GGA-PBEsol predicts that cubic rubidium manganese trifluoride has an average volume per atom of 15 Å³/atom.
MACE-MPA-0 (machine-learned potential) gives tetragonal Ba2ZrRuO6 (P4/mmm) a ΔHf of -2.6 eV/atom.
GGA-PBEsol gives HgZn3S3Te (Cm) a lattice parameter along the a axis of 14.93 angstrom, a cell length b of 3.958 angstrom, a unit-cell edge length c of 6.894 angstrom, a D_calc of 5.689 g/cm3, a mean distance to the closest neighbouring atom of 2.406 angstrom and a conventional-cell β of 117.2 deg.
GGA-PBEsol predicts that rhombohedral Fe2Ni3 (R-3m) (biaxial ε∥ = -0.75%, (0001) plane) has a DOS near EF (about ±0.2 eV) of 1.236 states/eV per atom, a spin polarization P close to the Fermi level of -39.78 %, a maximum site-projected spin moment of 2.339 μB, an elastic strain energy of 1.884 meV/atom and a direction-averaged in-plane stress σip (positive for tension) of -2.932 GPa.
GGA-PBEsol gives monoclinic GeSi3O8 (P2/m) (+2% axial strain in the [100] direction) a distance from silicon to the furthest atom in its first coordination sphere of 1.829 angstrom and an avg. transverse strain εT of -0.572 %.
PBE+D3(BJ) gives WMoS4 (Cm) (-2.4% biaxial strain in the (100) plane) an average volume per atom of 17 Å³/atom.
LDA predicts that a sheet of TiSSe has a mean distance to the closest neighbouring atom of 2.421 angstrom, a thickness t measured between outermost atomic centres of 2.966 angstrom, a lattice parameter along the a axis of 3.371 angstrom and a ⟨dNN⟩ (Ti site, 6-fold coordination) of 2.449 angstrom.
PET-OMAD-S+D3(BJ) (machine-learned potential) gives hexagonal YSeH (P-6m2) (-1.2% axial strain in the [11-20] direction) an average volume per atom of 15 Å³/atom.
GGA-PBEsol gives trigonal K2NaCl3 (P-3m1) (biaxially strained by +1.5% in the (0001) plane, cell otherwise fixed) a mean distance to the closest neighbouring atom of 3.015 angstrom, a min. K–1NN distance of 3.114 angstrom and a distance from potassium to the furthest atom in its first coordination sphere of 3.116 angstrom.
B3LYP predicts that SiZrO4 (P-4m2) (at 3 GPa) has a theoretical VBM–CBM gap of 4.2 eV. As measured, SiZrO4 (amorphous) at ambient pressure has a band gap of 6.0 eV.
GGA-PBEsol predicts that half-Heusler NiZnSb (with the lattice vectors of NiMnSb) has a DOS near EF (about ±0.2 eV) of 0.361 states/eV per atom, an average electron speed at the Fermi level of 8.720 10⁵ m/s and a maximum site-projected spin moment of 0.000 μB.
LDA predicts that rhombohedral CoBi2GeO6 (R3) (biaxial ε∥ = -0.75%, (0001) plane) has a DOS near EF (about ±0.2 eV) of 0.627 states/eV per atom, a spin polarization P close to the Fermi level of -99.53 %, a maximum site-projected spin moment of 2.474 μB, an elastic strain energy of 1.423 meV/atom and a direction-averaged in-plane stress σip (positive for tension) of -2.355 GPa.
GGA-PBEsol predicts that monoclinic KScGa8 (C2/m) has a D_calc of 5.400 g/cm3, a mean distance to the closest neighbouring atom of 2.639 angstrom, a lattice parameter along the a axis of 11.38 angstrom, a cell length b of 4.559 angstrom, a unit-cell edge length c of 8.127 angstrom and a conventional-cell β of 110.6 deg.
EAM (force field) predicts that CoFe (P-3m1) (-1.5% biaxial strain in the (10-10) plane) has an average volume per atom of 11 Å³/atom. Experimentally, unstrained CoFe (Pm-3m) has a volume of 11.66 Å³/atom (diffraction).
LDA (VWN) predicts that tetragonal Mn3Rh3Sn2 (P4mm) has a DOS near EF (about ±0.2 eV) of 1.024 states/eV per atom, a spin polarization P close to the Fermi level of -0.38 % and a maximum site-projected spin moment of 2.826 μB.
r²SCAN predicts that C15 NaAu2 (biaxial ε∥ = -1%, (001) plane) has an average volume per atom of 20 Å³/atom. Experimentally, unstrained NaAu2 (Fd-3m) has a volume of 20.16 Å³/atom (diffraction).
PBEsol+D3(BJ) gives RbCaInP2 (P-4m2) (remark: doubtful) a hole eff. mass (directional harmonic avg.) of 3.442 m₀.
RPBE predicts that Ba2TiSnO6 (P4/mmm) has a theoretical VBM–CBM gap of 2.2 eV.
LDA gives fcc tin an average volume per atom of 26 Å³/atom. In the lab, Sn (I41/amd) shows a volume of 27.05 Å³/atom (diffraction).
r2SCAN+D3(BJ)-ATM gives orthorhombic NbRu2IrO8 (Imm2) (10 GPa) an average volume per atom of 10 Å³/atom.
GGA-PBE predicts that hexagonal Cu5Sn3 (P-6m2) has an average volume per atom of 17 Å³/atom.
r²SCAN gives AuAg2CuIn (R3m) (at 2 GPa) an average volume per atom of 17 Å³/atom.
LDA predicts that monoclinic RuFeS4 (P2/m) (remark: doubtful) has an electron effective mass of 1.68 m₀.
GGA-PBE predicts that a sheet of ScInNb2S4Se4 (+4% biaxial strain in its plane) (remark: doubtful) has an ionisation energy of 5.6 eV.
GGA-PBEsol gives monoclinic lithium hafnate (C2/c) a static dielectric constant κ of 24.
MACE-MPA-0 (machine-learned potential) predicts that Fe2CoPdNi4 (C2/m) (-0.75% uniaxial strain along [010]) has an average volume per atom of 12 Å³/atom.
r²SCAN gives cubic cesium lead trichloride (Pm-3m) a theoretical VBM–CBM gap of 2.6 eV.
SCAN gives rhombohedral Ru2CoNi2Si10 (R3m) (8 GPa) a theoretical VBM–CBM gap of 0.0 eV.
r2SCAN+rVV10 predicts that monoclinic Mg2YVO6 (Cc) (remark: doubtful: it includes the strain energy of another functional's geometry) has a ΔHf of -3.0 eV/atom.
PBE+U gives KNaMnO2 (Cccm) a maximum site-projected spin moment of 4.470 μB.
MACE-MPA-0 (machine-learned potential) gives NbMo3 (Pm-3n) a ΔHf of 0.2 eV/atom.
GGA-PBEsol gives hexagonal K5AgS3 (P-62m) (biaxial ε∥ = -3%, (0001) plane) (remark: without LO-TO splitting) a highest Γ-point phonon frequency of 283 cm⁻¹.